Pt5CeSi (space group #123) / r2SCAN / density 16.11 g/cm³ / cohesive energy 6.20 eV/atom / states at Fermi level 0.454 per eV per atom
RhTe2 (space group #58) / PBEsol with the coupling to phonons / Sommerfeld coefficient γ 9.45 mJ/(mol K²)
Pt4YGe12 (space group #204) / r2SCAN / density 8.99 g/cm³ / cohesive energy 4.66 eV/atom / states at Fermi level 0.522 per eV per atom
MoHf2B2 (space group #65) / r2SCAN / net magnetic moment 0.00 μB/atom
MoTaHf (space group #74) / anisotropic Eliashberg theory in PBEsol / superconducting temperature by anisotropic Eliashberg theory 0.7 K
Sn2In2PtRu (space group #166) / linear response in PBEsol / electron-phonon coupling λ 0.64
ZnCdGeS4 (space group #82) / AMSET (r2SCAN's bands fitted to HSE06's, with spin-orbit coupling) / Seebeck coefficient with 10¹⁹ holes per cm³ at 300 K by AMSET 401 μV/K / rate at which polar phonons scatter holes in the pure crystal at 300 K 106.2 per ps / share of polar phonons in the pure crystal's scattering of holes at 300 K 87 %
Al2Rh3Mg2 (space group #139) / r2SCAN / phonon-limited resistivity at 300 K 3.2 μΩ cm
MoH2 (space group #225) / r2SCAN / net magnetic moment 0.00 μB/atom
SnTlSeCl (space group #59) / r2SCAN / hole mass in the heaviest direction 6.75 mₑ / holes' distance to the next band at their edge 0.82 eV / electrons' least distance to the next band, among the states near their edge 0.33 eV / holes' least distance to the next band, among the states near their edge 0.54 eV / mean hole mass within the layers in r2SCAN 0.15 mₑ
CaCN2 (space group R-3m) / r2SCAN / density 2.30 g/cm³ / energy above competing phases -453 meV/atom / cohesive energy 5.84 eV/atom; vs experimental value: density 2.29 g/cm³ (hexagonal, 298 K)
In2Se3 (space group #8), temperature: 300 / Boltzmann equation in PET-OMat, on a structure that the potential relaxed and DFT didn't / mean lattice thermal conductivity at 300 K by the Boltzmann equation in a learned potential 1.63 W/(m K) / lattice thermal conductivity in its best direction at 300 K by the Boltzmann equation in a learned potential 3.30 W/(m K) / lattice thermal conductivity in its worst direction at 300 K by the Boltzmann equation in a learned potential 0.67 W/(m K) / ratio of the best direction's lattice thermal conductivity to the worst's at 300 K by the Boltzmann equation in a learned potential 4.94 / mean lattice thermal conductivity with one isotope of each element at 300 K by the Boltzmann equation in a learned potential 1.65 W/(m K) / mean width of the phonons, as a share of their frequency, at 300 K by the Boltzmann equation in a learned potential 2.1 %; vs experimental value: In2Se3 (α1, hexagonal): thermal conductivity 1.05 W/(m K) (300 K, lattice part)
MgSb2O6 (space group #162) / r2SCAN+rVV10 / formation energy -1.95 eV/atom; vs experimental value: MgSb2O6 (bystromite (tetragonal), P42/mnm): formation enthalpy -1743 kJ/mol (powder, 298.15 K, high-temperature oxide melt solution calorimetry)
La2Cl3 (space group #139) / r2SCAN+rVV10 (remark: the magnetic order is undecided) / net magnetic moment 0.15 μB/atom
CdAc2O4 (space group #137) / r2SCAN / volume 17.3 Å³/atom
Mn2LuSi2 (space group #139) / r2SCAN / density 7.45 g/cm³ / energy above competing phases -49 meV/atom / cohesive energy 4.64 eV/atom / states at Fermi level 0.37 per eV per atom
Nb2Hg2O6Se (space group #5) / r2SCAN, on the structure from r2SCAN, of the electrons alone, at long wavelengths / refractive index in r2SCAN 2.529 / birefringence in r2SCAN 0.067
Cr2CsNS2 (space group #25) / r2SCAN+rVV10 / density-of-states mass of the electrons 3.17 mₑ / electron mass in the lightest direction 0.69 mₑ / electron mass in the heaviest direction 3.27 mₑ / electrons' distance to the next band at their edge 0.76 eV / density-of-states mass of the holes 7.03 mₑ / hole mass in the lightest direction 3.51 mₑ
InTlSe2 (space group #166) / HSE06 / calculated band gap 0.43 eV; vs experimental value: InTlSe2 (I4/mcm): band gap 1.21 eV (single crystal, indirect)
SnMg2Cl6 (space group #162) / vdW-DF-cx / net magnetic moment 0.00 μB/atom
TaNa3Te4 (space group #217), compare: mixture / PBEsol against the same mixture / energy in PBEsol above the mixture of its competing phases 99 meV per atom
Rb3Lu2(AsO4)3 (space group C2) / HSE06, on the structure from r2SCAN / electronic permittivity in HSE06 2.91
NdB2N2Br3 (space group Pma2) / r2SCAN+rVV10 / volume 20.7 Å³/atom
ReMo2Hf3Ge3 (space group #38) / linear response in r2SCAN / electron-phonon coupling λ in r2SCAN 1.05